sphalerite-type CdTe | HSE06 | calculated lowest direct band-gap energy E_dir 1.316 eV [experiment: band gap 1.44 eV (β, 300 K)]
zirconium tantalum germanide ZrTaGe2 (space group P4/mmm) | r²SCAN (remark: without LO-TO splitting) | ω_max(Γ) 286 cm⁻¹
wurtzite ZnO, -1% uniaxial strain parallel to [0001] | GW (G0W0@PBE) | calculated lowest direct band-gap energy E_dir 1.870 eV [experiment: unstrained ZnO (P63mc): band gap 3.4 eV]
M'-YTaO4 (space group P2/c) | LDA | calculated band-gap energy 3.98 eV [experiment: band gap 5.1 eV (powder, absorption edge and luminescence excitation)]
NbSiAs (space group P4/nmm) | r²SCAN+SOC | calculated band-gap energy 0.00 eV [experiment: band gap 0 eV (PbFCl type, a metal, no gap)]
W3Ni (space group Pm-3m) | SCAN | formation energy per atom 0.22 eV/atom
tantalum zirconium carbide TaZrC2 (space group P4/mmm) | r²SCAN | room-temperature resistivity 20.5 micro-ohm cm
niobium phosphide NbP (space group I41md) | PET-OMAD-S (machine-learned potential) (remark: without LO-TO splitting) | ω_max(Γ) 373 cm⁻¹ [experiment: highest zone-centre phonon 389.2 cm⁻¹ (non-centrosymmetric body-centred tetragonal (NbAs type), single crystal, 300 K, polarized micro-Raman)]
hexagonal Li3P (space group P63/mmc), (11-20) in-plane biaxial strain of +2% | PET-MAD-S 1.6+D3(BJ) (machine-learned potential) | total energy per atom referenced to zero strain 3.867 meV atom⁻¹ | average in-plane normal stress (+ tensile, − compressive) 2.092 GPa
lithium zinc phosphide LiZnP (space group F-43m) | HSE06@PBE | calculated band-gap energy 1.92 eV [experiment: band gap 2.04 eV (optical measurement at room temperature)]
tantalum niobium phosphide TaNb3P4 (space group C2) | PBEsol | cell volume per atom 15.5 Å³/atom
CaGaSiH (space group P3m1), (0001) in-plane biaxial strain of +3% | r²SCAN | cell volume per atom 17.8 Å³/atom [experiment: unstrained CaGaSiH (P3m1): volume 17.26 Å³/atom (diffraction)]